{"compound": "Bi7Cu8Au(P2Se6)8", "space_group": "C2", "method": "HSE06+D3", "calculated energy gap [eV]": 0.70}
{"compound": "Ba2MgH6", "space_group": "P-3m1", "system": "Cs-on-Ba substitution", "method": "the study of a defect (r²SCAN+rVV10, against HSE06's band edges)", "dopant formation energy ΔE_f at E_F = E_VBM + E_g/2 [eV]": 1.29}
{"compound": "Y3SbO7", "space_group": "Cmcm", "method": "HSE06", "calculated min. direct gap [eV]": 5.09}
{"compound": "BaNb8O14", "space_group": "P-3m1", "method": "r2SCAN", "D_calc [g/cm³]": 6.46, "energy relative to competing phases [meV atom⁻¹]": 63, "atomisation energy per atom [eV per atom]": 6.77, "DOS(E_F) [per eV per atom]": 0.30}
{"compound": "Sr2LaAlO5", "space_group": "Fmmm", "method": "an estimate of Ce³⁺'s light (r²SCAN+U ΔSCF and a learned potential's force constants)", "predicted Stokes shift ΔS of the Ce³⁺ activator [eV]": 0.47, "estimated FWHM of each of the two Ce³⁺ emission bands at 300 K [meV]": 281}
{"compound": "Ba2MgCl6", "space_group": "P-3", "method": "r²SCAN+rVV10", "modulus of elasticity in shear [GPa]": 17, "Young's modulus of elasticity [GPa]": 44}
{"compound": "ScMo3", "space_group": "Fm-3m", "system": "(110) surface", "method": "r2SCAN", "E_surf [J m-2]": 2.18}
{"compound": "LaWN3", "space_group": "Pca21", "experiment": "LaWN3 (R3c): band gap = 1.2 eV (powder)", "method": "HSE06", "calculated energy gap [eV]": 1.71}
{"compound": "CoAl3O6", "space_group": "Pc", "method": "r²SCAN, harmonic", "lowest Γ-point optical phonon frequency (r2SCAN, negative if imaginary) [cm⁻¹]": 213, "ω_max(Γ) (r2SCAN, no LO-TO splitting) [cm⁻¹]": 782, "lowest wavenumber of the cell-doubling phonons calculated with r2SCAN (negative if imaginary) [cm⁻¹]": 138, "largest imaginary phonon frequency (r2SCAN, given as negative, 0 if none) [cm⁻¹]": 0, "max. phonon freq. (r2SCAN) [cm⁻¹]": 844, "average phonon frequency ⟨ω⟩ calculated with r2SCAN [cm⁻¹]": 494}
{"compound": "Ti2ReAl(0 0 1) surface", "space_group": "Pmma", "system": "slab: large", "method": "r2SCAN", "r²SCAN ΔE_ads(Cl) [eV]": -2.11, "energy of adsorption of OH (r²SCAN meta-GGA) [eV]": -1.94, "atomic chlorine adsorption energy minus OH adsorption energy from the r²SCAN meta-GGA [eV]": -0.17}
{"compound": "Hf2Zr2WC5", "space_group": "P63/mmc", "method": "r2SCAN", "formation enthalpy [eV per atom]": -0.84}
{"compound": "Rb2S", "space_group": "P63/mmc", "experiment": "Rb2S (Fm-3m): density = 2.91 g/cm³ (293 K)", "method": "HSE06+D3", "calculated min. direct gap [eV]": 3.05, "calculated electronic band gap E_g with SOC included [eV]": 3.00, "D_calc [g/cm³]": 3.12, "energy relative to competing phases [meV atom⁻¹]": 205}
{"compound": "CeNiCu", "space_group": "Pnma", "method": "r2SCAN", "volume [Å3/atom]": 17.1}
{"compound": "YCo2Si4", "space_group": "R-3m", "method": "r2SCAN", "D_calc [g/cm³]": 5.25, "atomisation energy per atom [eV per atom]": 5.23, "DOS(E_F) [per eV per atom]": 0.251}
{"compound": "GaHfOSe2", "space_group": "R3m", "method": "r2SCAN", "bulk elastic modulus [GPa]": 28}
{"compound": "BaPd4Al2Si2", "space_group": "P4/mmm", "system": "(112) surface", "method": "r2SCAN", "E_surf [J m-2]": 1.09}
{"compound": "hexagonal MnFeP", "system": "elements: metals", "method": "r2SCAN", "lowest E_f (antisite pair) [eV]": 0.70}
{"compound": "Ca7Al4Ge6", "space_group": "Cmmm", "method": "PBEsol", "D_calc [g/cm³]": 3.42, "DOS(E_F) [per eV per atom]": 0.34}
{"compound": "Zn12ScZrTi4O7N11", "space_group": "Pc", "method": "HSE06", "formation enthalpy [eV per atom]": -1.22}
{"compound": "UO2(ClO4)2", "space_group": "P-1", "method": "r²SCAN+rVV10", "magnetic moment [μ_B/atom]": 0.00}
{"compound": "LiBa2OsO6", "space_group": "Fm-3m", "method": "r²SCAN+U", "calculated energy gap [eV]": 0.39}
{"compound": "Ga3GeSe3", "space_group": "R3m", "method": "r²SCAN+rVV10", "D_calc [g/cm³]": 5.12, "energy relative to competing phases [meV atom⁻¹]": 156, "atomisation energy per atom [eV per atom]": 3.46}
{"compound": "RbHf5N6", "space_group": "P-3m1", "method": "r2SCAN", "modulus of elasticity in shear [GPa]": 109, "Young's modulus of elasticity [GPa]": 275}
{"compound": "K2SnO3", "space_group": "Pnma", "method": "HSE06", "calculated min. direct gap [eV]": 3.99, "calculated electronic band gap E_g with SOC included [eV]": 3.99}